First-principles data

Hf10Ga6C (P-31m), (11-20) surface, 7.9 Å film / PET-OMat-S (machine-learned potential) / surface energy γ 1.83 J/m2
wurtzite CdS (P63mc), Mo substituting for Cd, 1 in 18 / r2SCAN / lattice parameter along the a axis 4.152 Å / length of lattice vector c 6.760 Å / mean distance between the dopant and its 4 nearest neighbours 2.366 Å / change in cell volume per atom -0.678 %
Ta4IrCo (P4/mcc, #124), (1 0 1)-oriented surface, 5.9 Å thick / HSE06 (remark: doubtful: it includes the strain energy of another functional's geometry) / surface energy γ 2.94 J/m2
Cu4Zn2Si2TeSe7 (P1, #1) / PBEsol / energy relative to the composition-weighted average of Cu2ZnSiTe4 and Cu2ZnSiSe4 in their P1 forms 7.708 meV per atom
NbWS3Te (Pm, #6), neutral antisite tellurium on the tungsten sublattice (Te_W), 36-atom cell, chemical potentials of the pure elements / PET-OMAD-S (machine-learned potential) (remark: doubtful: it includes the strain energy of another functional's geometry) / formation energy 3.76 eV
Cr3Ge (Pm-3n, #223), gold incorporated on the chromium sublattice (Au_Cr), 1-in-24 replacement / r2SCAN / ΔE_sub 2.63 eV
KTlCl4 (I4_1/a, #88) / r2SCAN / ΔHf -1.38 eV per atom
CoNiCu3Al5 (P4mm, #99), (1 1 0)-oriented surface, 4.1 Å thick / LDA (remark: doubtful: it includes the strain energy of another functional's geometry) / surface energy γ 1.69 J/m2
AuSn4, thin film exposing the (001) face, ~10 Å thick / PBEsol / lattice parameter along the a axis 6.488 Å / length of lattice vector b 11.77 Å / average nearest-neighbor distance 2.776 Å / geometric thickness (center to center of the outermost atoms) 8.709 Å
TiGeO4 (Pmmm, #47), chlorine incorporated on the oxygen sublattice (Cl_O) (next to 1 Ge and 2 Ti), 1-in-24 replacement / r2SCAN / total spin moment ms of the cell 1 μB / largest atomic spin magnetic moment 0.399 μB
CaPd2In7 (I4/mmm, #139) / TM / density of states within about 0.4 eV of the Fermi energy 0.380 states/eV per atom
chalcopyrite cadmium tin diphosphide, molybdenum incorporated on the tin sublattice (Mo_Sn), 1-in-8 replacement / LDA (remark: doubtful: the moment doesn't fit the electron count, so bands are partly filled on this k-mesh) / theoretical maximum bandgap in the neighbourhood of the Fermi energy 0.229 eV / theoretical highest occupied to lowest unoccupied eigenvalue gap 0.000 eV; vs observed: undoped CdSnP2 (chalcopyrite, I-42d): band gap = 1.15 eV
Lu3Pd4 (R-3, #148), neutral palladium-site vacancy (V_Pd) (site 2 of 3), 28-atom simulation cell, Lu-rich chemical potentials / PET-OMAD-S (machine-learned potential) / formation energy 0.07 eV
Fe3Ge (Fm-3m) / PBEsol+DMFT / largest lasting magnetic moment of any d shell in the paramagnetic regime 2.349 μB / max. instantaneous d moment 2.607 μB
Ge4Sn2STe5 (Cm) / PBEsol / volume 26.6 A^3/atom
Heusler TiPd2In, (1 1 0)-oriented surface, 11.2 Å thick / PBEsol / WF 4.40 eV
KLaGeSe4 (P2_1, #4), bromine incorporated on the selenium sublattice (Br_Se) (site 4 of 4), 1-in-16 replacement / r2SCAN / ΔE_sub 0.46 eV
beta-zinc diphosphide, aluminum incorporated on the zinc sublattice (Al_Zn) (site 1 of 2), 1-in-8 replacement / rMS-RPBEl / theoretical maximum bandgap in the neighbourhood of the Fermi energy 0.937 eV / theoretical highest occupied to lowest unoccupied eigenvalue gap 0.000 eV; vs observed: undoped ZnP2 (beta, monoclinic, P21/c): band gap = 1.6 eV (exciton optical spectroscopy)
Sc2Rh5GaB2 (P4/mbm, #127) / MS-B86bl / density of states within about 0.4 eV of the Fermi energy 0.281 states/eV per atom
Zn3PbS4 (Pm-3m, #221) / PBEsol / volume 18.3 A^3/atom
Ba2CuO3 (Immm), (100) surface, 9.4 Å film / r2SCAN / WF 2.70 eV
Pt3Se4 (I4_1/amd, #141), copper incorporated on the platinum sublattice (Cu_Pt) (6-fold site), 1-in-12 replacement / PBEsol / density of states within about 0.4 eV of the Fermi energy 0.410 states/eV per atom
Nb2WCrC2 (P4mm, #99), neutral tungsten-site vacancy (V_W), 24-atom cell, chemical potentials of the pure elements / LDA (remark: doubtful: it includes the strain energy of another functional's geometry) / formation energy 3.49 eV
Mg2La2Sb2N (I4/mmm, #139) / PBEsol / elastic constant C33 142.8 GPa / elastic constant C44 24.68 GPa / Voigt-Reuss-Hill Poisson ratio ν_VRH 0.248 / polycrystalline longitudinal elastic wave velocity vl 4.472 km s⁻¹ / isotropic aggregate VS 2.588 km s⁻¹ / θD^el 299.0 K
Cd6STe5 (C222, #21) / r2SCAN / lattice parameter along the a axis 6.447 Å / length of lattice vector b 19.29 Å / length of lattice vector c 6.446 Å
manganese(IV) chloride (MnCl4) (C2/c, #15), neutral manganese-site vacancy (V_Mn), 30-atom simulation cell, Mn-rich chemical potentials / SevenNet-0 (machine-learned potential) (remark: doubtful: it includes the strain energy of another functional's geometry) / formation energy 4.82 eV
In2Al3P4Sb (R3m, #160), (11-20)-oriented surface, 4.1 Å thick / PBEsol / surface energy γ 0.59 J/m2
cubic antiperovskite Ca3GeO (Pm-3m, #221) / HSE06 / theoretical maximum bandgap in the neighbourhood of the Fermi energy 0.517 eV / theoretical highest occupied to lowest unoccupied eigenvalue gap 0.517 eV; vs observed: Ca3GeO (Imma): optical gap = 0.8 eV (from a Tauc plot for a direct gap, at room temperature, by diffuse reflectance, on a pressed powder)
CuNi5Se8 (F-43m, #216), tin incorporated on the nickel sublattice (Sn_Ni) (4-fold site), Sn doping level: 20% / r2SCAN / density of states within about 0.4 eV of the Fermi energy 0.600 states/eV per atom
palladium (Pd) (R-3m, #166), (0001)-oriented surface, 4.5 Å thick / rVV10 (remark: doubtful: it includes the strain energy of another functional's geometry) / surface energy γ 1.51 J/m2; vs observed: Pd (fcc, Fm-3m): mean surface energy = 2.1 J/m²
Mo2SSe2Te (R3m, #160), neutral tellurium-site vacancy (V_Te), 24-atom cell, chemical potentials of the pure elements / MACE-MPA-0 (machine-learned potential) (remark: doubtful: it includes the strain energy of another functional's geometry) / formation energy 1.26 eV
HfSn3S6Se2 (P3m1, #156), neutral sulfur-site vacancy (V_S) (site 2 of 6), 36-atom cell, chemical potentials of the pure elements / LDA (remark: doubtful: it includes the strain energy of another functional's geometry) / formation energy 1.62 eV